DFT results

* Tl2U3TiO12 in R-3m, No. 166: r2SCAN shifted to the HSE06 gap with spin–orbit coupling RI at 589 nm (polarization ⊥ c) 2.17, index of refraction for c-polarized light (589 nm) 2.20
* BaInGaF6 in P3m1: r2SCAN shifted to the HSE06 gap RI at 589 nm (polarization ⊥ c) 1.77, index of refraction for c-polarized light (589 nm) 1.73
* Ca2SnSe4 in Cmmm, No. 65: r2SCAN+rVV10 shifted to the HSE06 gap refractive index along the a axis at 589 nm 2.61, real part of the refractive index for E ∥ b at 589 nm 2.64, index of refraction for c-polarized light (589 nm) 2.81
* Gd3MoO7 in Pnma, No. 62: r2SCAN+U shifted to the HSE06 gap refractive index along the a axis at 589 nm 2.24, real part of the refractive index for E ∥ b at 589 nm 2.35, index of refraction for c-polarized light (589 nm) 2.26
* C7H7NO in P21/c, No. 14: r2SCAN+rVV10 shifted to the HSE06 gap refractive index at 589 nm for light polarized at 5° to a 1.61, refractive index (589 nm, nearly ⊥ ab plane) 1.86, real part of the refractive index for E ∥ b at 589 nm 1.88
* C12H18N4O6U in P-1: r2SCAN+rVV10 shifted to the HSE06 gap refractive index n at 15° from [010] (λ = 589 nm) 1.61, refractive index at 589 nm for light polarized at 40° to a 1.73, n at 589 nm along the indicatrix axis 51° from the crystallographic c axis 1.77
* Cs2PtHgH6 in P-3m1, No. 164: r2SCAN shifted to the HSE06 gap RI at 589 nm (polarization ⊥ c) 1.78, index of refraction for c-polarized light (589 nm) 1.83
* K3Sr2OsO6 in C2/m, No. 12: r2SCAN shifted to the HSE06 gap n at 589 nm along the indicatrix axis 8° from the crystallographic c axis 1.94, refractive index nearly perpendicular to (100) at a wavelength of 589 nm 1.98, real part of the refractive index for E ∥ b at 589 nm 1.99
* LaPuN3 in P-1, No. 2: r2SCAN shifted to the HSE06 gap n at 589 nm along the indicatrix axis 53° from the crystallographic c axis 3.18, refractive index at 589 nm for light polarized at 16° to a 3.49, n at 589 nm along the indicatrix axis 54° from the crystallographic c axis 4.34
* Sc2GeTe4 in C2/m, No. 12: r2SCAN+rVV10 shifted to the HSE06 gap refractive index along c* at a wavelength of 589 nm 4.51, refractive index along the a axis at 589 nm 5.50, real part of the refractive index for E ∥ b at 589 nm 5.75
* weberite-type Nd3NbO7 in Cmcm, No. 63: r2SCAN shifted to the HSE06 gap refractive index along the a axis at 589 nm 2.16, real part of the refractive index for E ∥ b at 589 nm 2.15, index of refraction for c-polarized light (589 nm) 2.12
* LiZr(CO3)(PO4) in P21, No. 4: r2SCAN shifted to the HSE06 gap real part of the refractive index for E ∥ b at 589 nm 1.57, refractive index n at 589 nm for polarisation normal to (100) 1.59, index of refraction for c-polarized light (589 nm) 1.61
* C3H8ClNO2 in P21/c: r2SCAN+rVV10 shifted to the HSE06 gap real part of the refractive index for E ∥ b at 589 nm 1.57, refractive index at 589 nm for light polarized at 31° to a 1.63, n at 589 nm along the indicatrix axis 42° from the crystallographic c axis 1.64
* CdSe in R3m, No. 160: r2SCAN+rVV10 shifted to the HSE06 gap RI at 589 nm (polarization ⊥ c) 2.66, index of refraction for c-polarized light (589 nm) 2.68; vs lab value: CdSe (P63mc): refractive index = 2.55 (at 1000 nm, in the basal plane), refractive index = 2.5696 (at 1000 nm, along c, minimum deviation in a prism)
* BiGa2OF7 in Imm2, No. 44: r2SCAN shifted to the HSE06 gap with spin–orbit coupling refractive index along the a axis at 589 nm 1.63, real part of the refractive index for E ∥ b at 589 nm 1.64, index of refraction for c-polarized light (589 nm) 1.67
* PbMg(CO3)2 in R-3, No. 148: r2SCAN shifted to the HSE06 gap RI at 589 nm (polarization ⊥ c) 1.91, index of refraction for c-polarized light (589 nm) 1.72
* NaLi2TiBr6 in P1, No. 1: r2SCAN+U+rVV10 shifted to the HSE06 gap refractive index n at 63° from [010] (λ = 589 nm) 1.94, n at 589 nm along the indicatrix axis 20° from the crystallographic c axis 1.96, refractive index at 589 nm for light polarized at 27° to a 1.98
* BaHgO2 in R-3m, No. 166: r2SCAN shifted to the HSE06 gap RI at 589 nm (polarization ⊥ c) 1.81, index of refraction for c-polarized light (589 nm) 2.14
* C20H14ClNO3 in P-1: r2SCAN+rVV10 shifted to the HSE06 gap refractive index n at 50° from [010] (λ = 589 nm) 1.67, refractive index at 589 nm for light polarized at 35° to a 1.98, n at 589 nm along the indicatrix axis 32° from the crystallographic c axis 2.24
* CsLaMnS3 in Cmcm, No. 63: r2SCAN+rVV10 shifted to the HSE06 gap refractive index along the a axis at 589 nm 2.27, real part of the refractive index for E ∥ b at 589 nm 2.09, index of refraction for c-polarized light (589 nm) 2.28
* PbLu2S4 in Pnma, No. 62: r2SCAN shifted to the HSE06 gap with spin–orbit coupling refractive index along the a axis at 589 nm 2.93, real part of the refractive index for E ∥ b at 589 nm 2.93, index of refraction for c-polarized light (589 nm) 2.94
* K2CaCl6 in C2/m, No. 12: r2SCAN+rVV10 shifted to the HSE06 gap refractive index at 589 nm for light polarized at 3° to a 1.60, real part of the refractive index for E ∥ b at 589 nm 1.60, refractive index (589 nm, nearly ⊥ ab plane) 2.20
* CaSb2S4 in C2, No. 5: r2SCAN+rVV10 shifted to the HSE06 gap real part of the refractive index for E ∥ b at 589 nm 2.81, refractive index at 589 nm for light polarized at 5° to a 3.16, refractive index (589 nm, nearly ⊥ ab plane) 3.18
* Na2LiAuSe2 in Ibam, No. 72: r2SCAN shifted to the HSE06 gap refractive index along the a axis at 589 nm 2.41, real part of the refractive index for E ∥ b at 589 nm 2.29, index of refraction for c-polarized light (589 nm) 2.19
* CdScNpO6 in P-31c, No. 163: r2SCAN shifted to the HSE06 gap with spin–orbit coupling RI at 589 nm (polarization ⊥ c) 2.35, index of refraction for c-polarized light (589 nm) 2.13
* Fe3Al2Si3 in P-1, No. 2: r2SCAN shifted to the HSE06 gap refractive index n at 30° from [010] (λ = 589 nm) 4.19, n at 589 nm along the indicatrix axis 39° from the crystallographic c axis 4.81, refractive index at 589 nm for light polarized at 38° to a 5.65
* Rb2SrCeS4 in P2/m, No. 10: r2SCAN+rVV10 shifted to the HSE06 gap n at 589 nm along the indicatrix axis 39° from the crystallographic c axis 2.15, real part of the refractive index for E ∥ b at 589 nm 2.38, refractive index at 589 nm for light polarized at 21° to a 2.43
* Cs2PdF4 in P4/mmm, No. 123: r2SCAN shifted to the HSE06 gap RI at 589 nm (polarization ⊥ c) 1.55, index of refraction for c-polarized light (589 nm) 1.52
* Sr2Ni(SeO3)3 in P-1: r2SCAN+U shifted to the HSE06 gap refractive index at 589 nm for light polarized at 48° to a 1.83, refractive index n at 45° from [010] (λ = 589 nm) 1.86, n at 589 nm along the indicatrix axis 46° from the crystallographic c axis 1.88
* RaEuF5 in C2/c, No. 15: r2SCAN shifted to the HSE06 gap refractive index at 589 nm for light polarized at 41° to a 1.51, n at 589 nm along the indicatrix axis 44° from the crystallographic c axis 1.52, real part of the refractive index for E ∥ b at 589 nm 1.53
* Ba4SrMn2O9 in P321, No. 150: r2SCAN+U shifted to the HSE06 gap RI at 589 nm (polarization ⊥ c) 2.12, index of refraction for c-polarized light (589 nm) 2.21
* NiFe3V2(PO4)6 in P1: r2SCAN+U shifted to the HSE06 gap refractive index n at 47° from [010] (λ = 589 nm) 1.95, n at 589 nm along the indicatrix axis 43° from the crystallographic c axis 2.07, refractive index at 589 nm for light polarized at 24° to a 2.17